Calculated properties

- cesium potassium barium antimonide (CsKBa2Sb2) (P-3m1, no. 164), SL with (m, n) = (1, 1): DFT (PBEsol) (remark: doubtful: the gap is so narrow that the bands may be inverted) directionally averaged hole effective mass (harmonic mean) 0.151 m0
- Ag-In compound AgIn2 (P63/mmc, no. 194): optB88-vdW ΔEf 0.0 eV/atom
- Co2GeHfSi (I4mm, no. 107), SL with (m, n) = (3, 3): MACE-MPA-0 (machine-learned potential) atomic volume 14 Å^3/atom
- CaClSTl, 2D sheet, two monolayers in the same orientation, thallium above calcium: hybrid DFT (HSE06) calculated band gap Eg 1.5 eV
- Ba2BrClH2O2 (P3m1, no. 156), SL with (m, n) = (1, 1): optPBE-vdW calculated band gap Eg 4.5 eV
- CuRu4 (C2/m): DFT (r2SCAN) D_calc 11.65 g cm⁻³, average distance from each atom to its closest neighbor 2.618 Å, a 8.837 Å, lattice constant b 2.674 Å, c lattice constant 6.478 Å, angle between the a and c axes of the conventional cell 119.4 °
- RbAuC2 (P42/mmc): DFT (r2SCAN) average electron effective mass 0.32 m0
- Hf3Zr3GeBi2 (P3), 2 + 2 superlattice: GAM (remark: doubtful: it relaxed to a cell whose proportions differ from the given one's by over 8%) atomic volume 23 Å^3/atom
- Pt-Au compound PtAu3 (R-3m, no. 166): DFT (r2SCAN) atomic volume 17 Å^3/atom
- Hg2InLiS2Se2 (P-4, no. 81), SL with (m, n) = (2, 2): DFT (PBEsol) directionally averaged hole effective mass (harmonic mean) 0.262 m0
- Al4Se3STe2 (Cm): DFT (PBEsol) average electron effective mass 0.37 m0
- Se2Si (I-42d, no. 122): DFT (r2SCAN) ΔEf -0.5 eV/atom [measured: Se2Si (Ibam): formation enthalpy = -180 kJ/mol (298 K, thermochemical tables)]